DFT results

Crystal & Symmetry & System & Functional & Result & measured \\
\hline
CSi & Pa-3 & - & r2SCANh & calculated E$_{g}$ 2.2 eV & CSi (8-layer polytype, P63mc): band gap 2.8 eV (optical) \\
F$_{7}$OTeV & Cm & - & r2SCAN+rVV10 & crystal density 3.68 g/cm³; energy relative to competing phases 5 meV/atom; atomization energy per atom 4.23 eV atom⁻¹ & - \\
As$_{3}$IrSi & Pc & - & DFT (r2SCAN) & crystal density 8.01 g/cm³; energy relative to competing phases 124 meV/atom; atomization energy per atom 4.38 eV atom⁻¹ & - \\
ordered Ga$_{0.5}$Al$_{0.5}$SeBr & Pm & - & DFT (r2SCAN) & crystal density 3.96 g/cm³; energy relative to competing phases 1 meV/atom; atomization energy per atom 3.36 eV atom⁻¹ & - \\
Ca$_{4}$O$_{19}$Re$_{6}$ & I23 & - & a learned potential, at 300 K with vibrations, on a structure that the potential relaxed and DFT didn't & MLIP atomic volume at room temperature with phonon contributions 12.79 Å³/atom & - \\
ClInSb$_{2}$Se$_{4}$ & C2/m & - & DFT (r2SCAN) & crystal density 5.22 g/cm³; energy relative to competing phases 3 meV/atom; atomization energy per atom 2.92 eV atom⁻¹ & - \\
NiMoN2 & P63/mmc & (11-24) surface & DFT (r2SCAN) & γ$_{surf}$ 2.2 J/m² & - \\
Mn$_{2}$PbTe$_{8}$Y & P4mm & - & r2SCAN+rVV10 & magnetic moment 0.0 μ_B/atom & - \\